{"formula": "sulvanite copper tantalum sulfide", "xc": "DD-r2SCANH with spin-orbit coupling", "calculated electronic band gap [eV]": 3.30, "experiment": "band gap = 2.83 eV (powder, optical spectroscopy)"}
{"formula": "Ti5Si3N", "sg": "P63/mcm", "xc": "DFT-r2SCAN", "density ρ [g/cm3]": 4.59, "energy relative to competing phases [meV per atom]": -22, "cohesive energy [eV/atom]": 5.78, "density of states at the Fermi level [per eV per atom]": 0.43}
{"formula": "orthorhombic Y4ZnGa3", "sg": "Imm2", "xc": "Meep, on r2SCAN", "photomask dense-line image contrast [%]": 92.7, "reticle-induced offset in best focus between two pitches [nm]": 9.0}
{"formula": "tetragonal LiCaUF8", "sg": "I-4", "xc": "r2SCAN+U", "calculated electronic band gap [eV]": 1.77}
{"formula": "orthorhombic magnesium silicon nitride", "sg": "Pna2_1", "xc": "r2SCAN's bands fitted to HSE06's (with spin-orbit coupling)", "Eg used (HSE06+SOC) [eV]": 5.60}
{"formula": "monoclinic BaIn2P2", "sg": "P2_1/m", "xc": "DFT-HSE06", "V/N [Å³/atom]": 27.6, "experiment": "volume = 26.92 Å³/atom (90 K, diffraction)"}
{"formula": "orthorhombic Rb2PbO3", "sg": "Cmc2_1", "xc": "r2SCANh", "ε∞": 3.30, "lowest Γ-point optical vibrational wavenumber [cm-1]": 64, "wavenumber of the highest vibrational mode at the Brillouin zone center with TO–LO splitting [cm-1]": 632}
{"formula": "(150) orthorhombic Hf2Zn3 surface", "sg": "Cmcm", "xc": "DFT-r2SCAN", "surface energy per unit area [J/m²]": 1.77}
{"formula": "cubic TiV2O4", "sg": "Fd-3m", "case": "gap: HSE06, wavelength: 589, thickness: 50", "xc": "r2SCAN+U with independent particles and HSE06's gap, where absorption reaches 1 per μm", "remark": "by direct transitions alone, 0.11 eV above the indirect gap", "photon energy at which the absorption coefficient reaches 1 μm⁻¹ [eV]": 2.18}
{"formula": "rhombohedral CdGa4Sb4S", "sg": "R3m", "xc": "Boltzmann equation in r2SCAN+rVV10", "off-diagonal share of the lattice thermal conductivity at 300 K from r2SCAN Boltzmann transport [%]": 0.67, "max/min LTC anisotropy at 300 K (DFT-r2SCAN + BTE)": 1.51, "r2SCAN BTE phonon thermal conductivity κph in the direction of poorest heat conduction at 300 K [W m⁻¹ K⁻¹]": 9.49, "average phonon broadening relative to mode frequency at 300 K from the BTE with the r2SCAN functional [%]": 0.80, "direction-averaged lattice thermal conductivity κL at 300 K from dispersion-corrected r2SCAN [W m⁻¹ K⁻¹]": 12.7}
{"formula": "Cu2CdSiSe3S", "sg": "Cm", "xc": "r2SCAN+rVV10", "V/N [Å³/atom]": 21.2}
{"formula": "orthorhombic KMnBr3", "sg": "Pnma", "xc": "r2SCAN+U+rVV10", "r²SCAN+U fraction of the positive part of CTE(300 K) compensated by modes with γi < 0 [%]": 0.00, "Young's modulus times the squared mean linear thermal expansion coefficient at 300 K from dispersion-corrected r2SCAN+U [J/(m³ K²)]": 28.4}
{"formula": "rhombohedral Bi2TeS2", "sg": "R-3m", "xc": "r2SCAN+rVV10", "phononic thermal conductivity κph parallel to the crystallographic a axis at 300 K from the BTE at the r2SCAN level [W m⁻¹ K⁻¹]": 2.38, "phonon thermal conductivity along b at 300 K from r²SCAN Boltzmann transport calculations [W m⁻¹ K⁻¹]": 2.38, "κph ∥ c (300 K, BTE, r2SCAN) [W m⁻¹ K⁻¹]": 0.73, "phonon mean-free-path at a normalised accumulated thermal conductivity of 0.5 at 300 K (Peierls–Boltzmann equation, r²SCAN) [nm]": 13.4, "κL (avg., isotopically pure, 300 K, r2SCAN-BTE) [W m⁻¹ K⁻¹]": 1.84, "four-phonon scattering fraction for heat-carrying modes at 300 K from the Boltzmann transport equation with r2SCAN [%]": 12.0}
{"formula": "SrInON", "sg": "Pca21", "xc": "DFT-HSE06", "calculated direct gap Eg^dir [eV]": 1.82, "calculated SOC-corrected band gap [eV]": 1.82, "density ρ [g/cm3]": 5.32, "energy relative to competing phases [meV per atom]": 174}
{"formula": "orthorhombic nickel(II) selenate", "sg": "Cmcm", "xc": "Meep, on r2SCAN+U with the gap of HSE06", "wire grid polariser extinction ratio (ER) at 193 nm [dB]": 17.8, "wire-grid pass-axis transmission (193 nm) [%]": 40}
{"formula": "monoclinic Rb3AlO3", "sg": "C2/m", "xc": "DFT-r2SCAN", "net magnetic moment μ [μB per atom]": 0.00}
{"formula": "tetragonal Cu2TeBr", "sg": "I-42d", "xc": "r2SCAN with the coupling to phonons", "electronic heat capacity coefficient γel (r2SCAN functional) [mJ/(mol K²)]": 17.88}
{"formula": "rhombohedral ZnHfO3", "sg": "R-3c", "xc": "DFT-r2SCAN", "V/N [Å³/atom]": 11.8}
{"formula": "(331) L21 Pd2MnAl surface", "xc": "DFT-r2SCAN", "surface energy per unit area [J/m²]": 1.56}
{"formula": "Nb3Ni", "sg": "Pm-3n", "xc": "DFT-r2SCAN", "calculated electronic band gap [eV]": 0.00}
{"formula": "trigonal AlSiSe3", "sg": "P-31m", "xc": "r2SCAN+D4", "V/N [Å³/atom]": 22.9}
{"formula": "orthorhombic Sr2ZrSe4", "sg": "Pbam", "xc": "r2SCAN+rVV10", "density ρ [g/cm3]": 4.91, "cohesive energy [eV/atom]": 4.96}
{"formula": "tetragonal Gd2Cu2As3O", "sg": "P4/nmm", "xc": "DFT-r2SCAN", "remark": "the magnetic order is undecided", "net magnetic moment μ [μB per atom]": 0.00}
{"formula": "rhombohedral BiAlO3", "xc": "r2SCAN+rVV10", "highest principal lattice thermal conductivity (LTC) at 300 K from an r2SCAN phonon BTE calculation [W m⁻¹ K⁻¹]": 5.43, "isotope effect P = κ_pure/κ_nat − 1 on the lattice thermal conductivity at 300 K in vdW-corrected r2SCAN [%]": 0.02}